Calculated properties

We ran hybrid DFT (HSE06) on orthorhombic ScPd₂Sb (space group No. 71) and found that its calculated band gap is 0.00 eV. We ran vdW-DF3-opt2 on triclinic C₂H₆N₁₀O₂ (space group No. 2) (pressure: 6 GPa) and found that its average volume per atom is 7.5 Å³ per atom. In experiments on C2H6N10O2 (P-1) at ambient pressure, the volume is 8.77 Å³/atom (298 K, diffraction). When monoclinic CI₃F₃Ge (space group No. 12) is calculated with HSEsol, the calculated minimum direct band gap is 3.260 eV. We ran rigid-ion Morse (force field) on orthorhombic Ba₃ZrTi₂O₉ (space group No. 38) (pressure: 3 GPa) and found that its average volume per atom is 13.2 Å³ per atom. When tetragonal Tl₂MnSnTe₄ (space group No. 121) (biaxially strained by +2% in the (001) plane, cell otherwise fixed) is calculated with DFT (PBEsol), the largest atomic spin magnetic moment is 3.992 μB, the ΔE vs. the undeformed cell is 3.751 meV per atom and the mean biaxial stress (tension positive) is 1.061 GPa. When rhombohedral BC₂V₆ (space group No. 148) (biaxially strained by +1% in the (0001) plane) is calculated with DFT (r2SCAN), the calculated band gap is 0.00 eV. When cubic Au₂CuIn (space group No. 225) is calculated with r2SCAN-L, the DOS within ~0.2 eV of E_F is 0.263 states/eV per atom and the mean Fermi velocity ⟨v_F⟩ is 13.40 10⁵ m/s. When B4 magnesium sulfide is calculated with hybrid DFT (HSE06), the formation enthalpy is -1.56 eV atom⁻¹. Experimentally, MgS (rock salt, Fm-3m) has a formation enthalpy of -346 kJ/mol. When cubic Nb₆GeSb (space group No. 200) is calculated with OFR2, the formation enthalpy is -0.31 eV atom⁻¹. When MoPt (space group Pmma) (+3% biaxial strain in the (001) plane) is calculated with PET-MAD-S 1.6 (machine-learned potential), the ΔE vs. the undeformed cell is 43.95 meV per atom and the mean biaxial stress (tension positive) is 14.72 GPa. When MgPbSnTe3 (space group P3m1) is calculated with MACE-MPA-0 (machine-learned potential), the VRH shear modulus G is 21.15 GPa, the Hill Young's modulus E_H is 54.00 GPa, the single-crystal elastic constant C11 is 63.96 GPa, the single-crystal elastic constant C12 is 24.08 GPa, the single-crystal elastic constant C13 is 30.57 GPa and the single-crystal elastic constant C33 is 65.19 GPa. When hexagonal Na₃Ba₃As₂Bi (space group No. 189) (pressure: 4.5 GPa) is calculated with hybrid DFT (HSE06), the electron band mass is 0.27 mₑ. We ran DFT (PBEsol) on CrCo3S4 (space group P-43m) (+1% biaxial strain in the (001) plane) (remark: doubtful: the average over energy may be far from the value at the Fermi level itself, and can even change the other way) and found that its DOS within ~0.2 eV of E_F is 0.873 states/eV per atom. We ran PET-OMat-S (machine-learned potential) on PtNi5Si6 (space group Pmm2) (remark: doubtful) and found that its VRH shear modulus G is 50.45 GPa, its Hill Young's modulus E_H is 137.9 GPa, its Poisson's ratio (Voigt–Reuss–Hill average) is 0.367, its speed of sound (longitudinal, polycrystalline) is 5.667 km/s, its v_t (polycrystal) is 2.600 km/s and its elastic Debye temperature θ_D is 379.1 K. We ran hybrid DFT (HSE06) on monoclinic SiMnSe₄ (space group No. 12) (biaxially strained by +1% in the (100) plane) and found that its net spin moment is 0.50 μB per atom. When tetragonal FeNi₄In₅ (space group No. 123) is calculated with MACE-MPA-0 (machine-learned potential), the average volume per atom is 15.8 Å³ per atom. We ran rev-vdW-DF2 on orthorhombic PbZnTe₂ (space group No. 38) and found that its DOS within ~0.2 eV of E_F is 0.502 states/eV per atom. We ran DFT (PBEsol) on orthorhombic Sc₆CoNi (space group No. 65) and found that its DOS within ~0.4 eV of E_F is 1.384 states/eV per atom, its spin polarisation near the Fermi level is 1.49 %, its largest atomic spin magnetic moment is 0.103 μB and its ΔE relative to the I4/mmm configuration is -1.347 meV per atom. We ran DFT (r2SCAN) on tetragonal Ag₅Ni₄ (space group No. 139) and found that its DOS within ~0.2 eV of E_F is 0.716 states/eV per atom, its spin polarisation near the Fermi level is -57.89 % and its largest atomic spin magnetic moment is 0.649 μB. When trigonal MgTlO₆Br (space group No. 149) is calculated with SevenNet-0 (machine-learned potential) (remark: without LO-TO splitting), the highest Γ-point phonon frequency is 581 cm^-1. When 1T-VS2 (space group P-3m1) (-0.5% biaxial strain in the (10-10) plane) is calculated with r2SCAN+D3(BJ), the DOS within ~0.2 eV of E_F is 0.721 states/eV per atom, the mean Fermi velocity ⟨v_F⟩ is 3.145 10⁵ m/s, the ΔE vs. the undeformed cell is 0.373 meV per atom and the mean biaxial stress (tension positive) is -0.685 GPa. We ran DFT (PBEsol) on hexagonal Ti₄NiGaN₂ (space group No. 187) (uniaxial strain ∥ [11̄00]: -1.5%, transverse dimensions constant) and found that its DOS within ~0.2 eV of E_F is 0.694 states/eV per atom, its ΔE vs. the undeformed cell is 2.943 meV per atom and its applied uniaxial stress (σ > 0 for tension) is -4.929 GPa. When tetragonal Cu₅Al₄ (space group No. 139) (uniaxially strained by -1% along [100]) is calculated with DFT (r2SCAN), the unit-cell edge length c is 3.757 Å, the density ρ is 6.118 g/cm3, the mean nearest-neighbor separation is 2.535 Å, the shortest Cu–neighbor distance in the first coordination shell is 2.491 Å, the longest center-to-vertex distance in the Cu coordination polyhedron is 2.641 Å and the mean lateral strain ε_lat is 0.367 %. When tetragonal Na₆PNbS₈ (space group No. 115) is calculated with DFT (r2SCAN), the calculated minimum direct band gap is 3.007 eV.